DFT results

DFT (PBEsol) run on ordered Hf₀.₅Ti₀.₅O₂ (C2/m) finished: electron band mass = 0.79 m₀
SevenNet-0 (machine-learned potential) run on AgLiTa₂O₆ (Cmmm) finished: cell volume per atom = 12.1 Å³ per atom
DFT-LDA run on NaLaHf2O6 (Pmm2) finished: computed Eg = 3.61 eV
PET-OMat-S (machine-learned potential) run on AgAsO₂ (C2), +0.5% axial strain in the [001] direction finished: cell volume per atom = 17.4 Å³ per atom
PBE+D3(BJ) run on AuAlSe₂ (Pmn2₁), +1.2% axial strain in the [100] direction (remark: doubtful: the k-points may have missed a band edge, or a crossing of bands) finished: electron band mass = 0.43 m₀
PBE+D3(BJ) run on ordered Mg₀.₅Zn₀.₅O (P-4m2), at 8 gigapascals finished: computed Eg = 2.15 eV; vs measured: Mg0.5Zn0.5O (alloy, P63mc): band gap 4.5 eV (film)
DFT (PBE) run on ordered SrZr₀.₅Ti₀.₅O₃ (P4/mmm), at 10 gigapascals (remark: without LO-TO splitting) finished: highest phonon wavenumber at q = 0 (without LO–TO splitting) = 855 cm⁻¹
DFT (r2SCAN) run on Pt2Mo-type VNi2 (Immm), +1% uniaxial strain along [100] finished: DOS within ~0.2 eV of EF = 0.841 states/eV per atom, mean carrier speed at the Fermi energy = 3.494 10⁵ m/s, energy difference ΔE with respect to the unstrained lattice = 0.664 meV/atom, σ (uniaxial, tension positive) = 1.778 GPa
CHGNet 0.3.0 (machine-learned potential) run on ordered In₀.₇₅Al₀.₂₅P₀.₂₅As₀.₇₅ (P3m1) finished: cell volume per atom = 27.0 Å³ per atom
DFT (PBEsol) run on TlPbI₂Br (P4/mmm), at 6 gigapascals finished: a-axis lattice constant = 5.815 Å, unit cell dimension c = 5.421 Å, mass per unit volume = 6.752 g/cm3, nearest-neighbor distance averaged over all atoms = 3.042 Å, shortest I–neighbor distance in the first coordination shell = 2.907 Å, maximum first-shell I–neighbour separation r_max = 2.907 Å
PET-OMat-S (machine-learned potential) run on Sn2SSe (Pmm2), -1.5% uniaxial strain along [010], other dimensions held (remark: without LO-TO splitting) finished: highest phonon wavenumber at q = 0 (without LO–TO splitting) = 133 cm⁻¹
LAK run on Ag₅CuBi₂ (Pmm2) finished: DOS within ~0.2 eV of EF = 0.334 states/eV per atom
optB88-vdW run on MoReS₄ (P-6m2), at 1 gigapascals finished: cell volume per atom = 17.9 Å³ per atom
DFT (PBEsol) run on In2Au2O3S3 (C2) finished: a-axis lattice constant = 13.13 Å, cell length b = 4.061 Å, unit cell dimension c = 8.332 Å, mass per unit volume = 7.233 g/cm3, nearest-neighbor distance averaged over all atoms = 2.085 Å, lattice angle β of the conventional cell = 127.5 °
DFT (PBEsol) run on AuNi4In3 (P-6m2), at 5 GPa finished: computed Eg = 0.00 eV
PET-OMat-S (machine-learned potential) run on MnCu₃ (Cmmm) (remark: not the ground state) finished: cell volume per atom = 12.4 Å³ per atom
DFT (r2SCAN) run on cubic SrRuO₃ finished: DOS within ~0.2 eV of EF = 0.226 states/eV per atom, spin polarisation near the Fermi level = -66.77 %, maximum spin magnetic moment on a single atom = 1.141 μB; vs measured: SrRuO3 (Pnma): ordered moment 1.4 μB (for Ru, neutron powder diffraction)
PET-OMAD-S (machine-learned potential) run on Hf₂NS (P4/mmm) (remark: without LO-TO splitting) finished: highest phonon wavenumber at q = 0 (without LO–TO splitting) = 442 cm⁻¹
MACE-MPA-0 (machine-learned potential) run on Sr₂RuTaO₆ (P4/mmm) (remark: without LO-TO splitting) finished: highest phonon wavenumber at q = 0 (without LO–TO splitting) = 657 cm⁻¹
SevenNet-l3i5+D3(BJ) (machine-learned potential) run on CaZrO₃ (P3m1), (0001) in-plane biaxial strain of +2% finished: energy difference ΔE with respect to the unstrained lattice = 8.689 meV/atom, mean biaxial stress (tension positive) = 5.260 GPa
DFT (r2SCAN) run on ordered W₀.₅Mo₀.₅O₃ (P2₁), (001) in-plane biaxial strain of -3% (remark: doubtful) finished: directionally averaged hole effective mass (harmonic mean) = 1.605 m₀
DFT (PBE) run on NaAuBr₃ (C2/m) finished: cell volume per atom = 32.3 Å³ per atom
PBE+U run on CrVO₃F₂ (Cmcm) finished: a-axis lattice constant = 3.113 Å, cell length b = 11.93 Å, unit cell dimension c = 11.11 Å
DFT (PBEsol) run on Sn2GeSi3N8 (Pm), +2.25% biaxial strain in the (001) plane, other dimensions held finished: electron band mass = 0.29 m₀
DFT (PBE) run on LuAlN₂ (I4₁/amd), same cell size and shape as YAlN₂ finished: nearest-neighbor distance averaged over all atoms = 2.064 Å, average of the 6 shortest interatomic distances from the Lu site = 2.352 Å
DFT (r2SCAN) run on L10 NiFe (P4/mmm), +3% uniaxial strain along [001], other dimensions held finished: magnetic moment = 1.76 Bohr magnetons per atom; vs measured: unstrained NiFe (alloy, Fm-3m): saturation moment per atom 1.64 μB (magnetic induction)
PBE+D3 run on pyrochlore In₂Ge₂O₇, -1.2% axial strain in the [111] direction finished: computed Eg = 1.02 eV; vs measured: unstrained In2Ge2O7 (C2/m): band gap 4.43 eV
DFT (PBE) run on LaVB₂ (Pnma) finished: a-axis lattice constant = 5.689 Å, cell length b = 4.214 Å, unit cell dimension c = 10.47 Å
PET-OMAD-S (machine-learned potential) run on ordered Hf₀.₅Zr₀.₂₅Ti₀.₂₅N (Cm), (010) in-plane biaxial strain of -3% finished: cell volume per atom = 10.6 Å³ per atom
DFT (PBE) run on Mn₄Ni₃Pd (Im-3m), at 4 gigapascals finished: DOS within ~0.4 eV of EF = 0.704 states/eV per atom, maximum spin magnetic moment on a single atom = 3.756 μB
MACE-MPA-0 (machine-learned potential) run on MgGeZn₂O₄ (Pm) finished: lowest zone-center optical phonon frequency (negative if imaginary) = 66.60 cm⁻¹
DFT (PBE) run on CuBi₂S₄, sheet, same cell size and shape as MnBi₂S₄ finished: DOS within ~0.2 eV of EF = 0.550 states/eV per atom